Simulation summary

triclinic C₂₄H₁₅F₆O₈AsS₈ in P1̄ was studied in HSE06+D3, where its theoretical smallest direct gap equals 0.359 eV. Within DFT-HSE06, SnPbCd2Br4I4 in P-1 (+2.25% biaxial strain in the (100) plane) is found to have a theoretical smallest direct gap of 3.181 eV and a hole mass (harmonic mean over directions) of 1.200 m_e. MgHg3S4 in C2/m was studied in DFT-HSE06, where its theoretical smallest direct gap equals 1.778 eV. Within DFT-PBEsol, IrAsF6 in R-3 is found to have a theoretical smallest direct gap of 1.624 eV. Within DFT-HSE06, trigonal sodium silver lanthanum phosphide NaAg₂LaP₂ in P3̄m1 is found to have a theoretical smallest direct gap of 1.431 eV. C30H32N2O2 in P-1 was studied in HSE06+D3(BJ) (remark: doubtful: the cell isn't fully relaxed), where its theoretical smallest direct gap equals 1.541 eV. MgZn5Se2Te4 in P3m1 (+0.75% uniaxial strain along [1-100]) was studied in M06-SX, where its theoretical smallest direct gap equals 1.733 eV. Within DFT-HSE06, tetragonal Al₂GeSe in I4̄2d is found to have a theoretical smallest direct gap of 2.031 eV and a hole mass (harmonic mean over directions) of 0.511 m_e. BaRhO6I in P312 was studied in DFT-HSE06 (remark: doubtful: two programs disagree under PBEsol), where its theoretical smallest direct gap equals 3.788 eV. Within evGW0@r2SCAN, a 2D slab of Mo₂S₂SeTe is found to have a theoretical smallest direct gap of 2.243 eV. Within DFT-HSE06, orthorhombic Mg₃TeSe₂ in Immm (+2% biaxial strain in the (010) plane) is found to have a theoretical smallest direct gap of 1.451 eV, a hole mass (harmonic mean over directions) of 0.514 m_e, an energy relative to the unstrained cell of 6.409 meV/atom and a mean in-plane stress, positive in tension of 2.226 GPa. fcc argon was studied in sX-LDA, where its theoretical smallest direct gap equals 9.721 eV. Experimentally, it has a band gap of 14.2 eV (fcc). triclinic selenium monosulfide in P1 (at 3 GPa) was studied in HSE06+D3, where its theoretical smallest direct gap equals 2.482 eV. monoclinic barium indium gallium oxide Ba₂InGaO₅ in Cm was studied in DFT-HSE06, where its theoretical smallest direct gap equals 3.742 eV. Within DFT (LDA), MgZnIn4O8 in Amm2 is found to have a theoretical smallest direct gap of 1.150 eV. Within HSE06+D3, triclinic C₈H₆BrN in P1̄ is found to have a theoretical smallest direct gap of 4.601 eV. Within evGW@r2SCAN, orthorhombic-I ZrO2 in Pbca is found to have a theoretical smallest direct gap of 5.828 eV. Experimentally, ZrO2 (monoclinic, P21/c) has a smallest direct gap of 5.3 eV (electron energy loss spectroscopy). Within DFT-HSE06, trigonal SrB₂O₃F₂ in P31m is found to have a theoretical smallest direct gap of 9.045 eV, a shear modulus (Hill average) of 63.96 GPa, a Young's modulus (Hill average) of 153.7 GPa, an elastic constant C11 of 252.3 GPa, an elastic constant C12 of 64.42 GPa and an elastic constant C13 of 22.47 GPa. Within B3LYP, trigonal TiPtS₂Se₂ in P3̄m1 (-2.25% biaxial strain in the (11-20) plane) is found to have a theoretical smallest direct gap of 0.538 eV. Within DFT-HSE06, rhombohedral Pb₇S₃SeTe₃ in R3m is found to have a theoretical smallest direct gap of 0.704 eV. tetragonal rubidium hafnium sulfide Rb₄HfS₄ in I4̄2m (at 1 GPa) was studied in DSH, where its theoretical smallest direct gap equals 5.121 eV. Within HSE06+D3(BJ), rhombohedral aluminum gallium lead bromide AlGaPbBr₆ in R3 (-0.5% uniaxial strain along [11-20]) is found to have a theoretical smallest direct gap of 3.632 eV. chalcopyrite CuGaS2 in I-42d (-3% uniaxial strain along [110]) was studied in GLLB-SC, where its theoretical smallest direct gap equals 2.274 eV. Measurements on unstrained CuGaS2 (chalcopyrite, I-42d) find a band gap of 2.53 eV (298 K, direct). monoclinic PbHfSiO₅ in C2/c (+1.5% biaxial strain in the (100) plane) was studied in DFT-r2SCAN, where its theoretical smallest direct gap equals 4.086 eV. Within DFT-PBEsol, RbAuSe in Cmcm (+2% biaxial strain in the (001) plane, other dimensions held) is found to have a theoretical smallest direct gap of 1.911 eV. Within DFT (LDA), rhombohedral SiCl₃ in R3̄ is found to have a theoretical smallest direct gap of 4.855 eV. Within DFT-PBEsol, tetragonal Li₂ZnGeSe₄ in I4̄2m (on the lattice of Li2ZnGeS4) is found to have a theoretical smallest direct gap of 1.589 eV. In the lab, unstrained Li2ZnGeSe4 (Pc) shows a band gap of 2.5 eV (powder, diffuse reflectance). Within DSH, C6H6N2O2Te in P-1 (at 2 GPa) is found to have a theoretical smallest direct gap of 3.828 eV. Within HSE06+D3, monoclinic magnesium metagermanate in P2₁/m (-3% uniaxial strain along [010]) is found to have a theoretical smallest direct gap of 5.532 eV, a hole mass (harmonic mean over directions) of 2.908 m_e, an energy relative to the unstrained cell of 11.28 meV/atom and a uniaxial stress, positive in tension of -9.780 GPa. Experiment gives unstrained MgGeO3 (Pbca) an optical gap of 5.68 eV (polycrystal, 295 K, diffuse reflectance). Within DFT-HSE06, orthorhombic magnesium mercury selenide Mg₃HgSe₄ in Pmm2 (on the lattice of Cd3HgSe4) is found to have a theoretical smallest direct gap of 2.077 eV. monoclinic tungsten(VI) oxide in P2₁/c (+1.5% biaxial strain in the (010) plane) was studied in DFT-HSE06, where its theoretical smallest direct gap equals 2.489 eV. As measured, unstrained WO3 (P21/c) has a smallest direct gap of 3.5 eV (direct optical gap, photoelectrochemical). monoclinic gallium lutetium oxide GaLuO₃ in P2/m was studied in SCAN0, where its theoretical smallest direct gap equals 4.335 eV.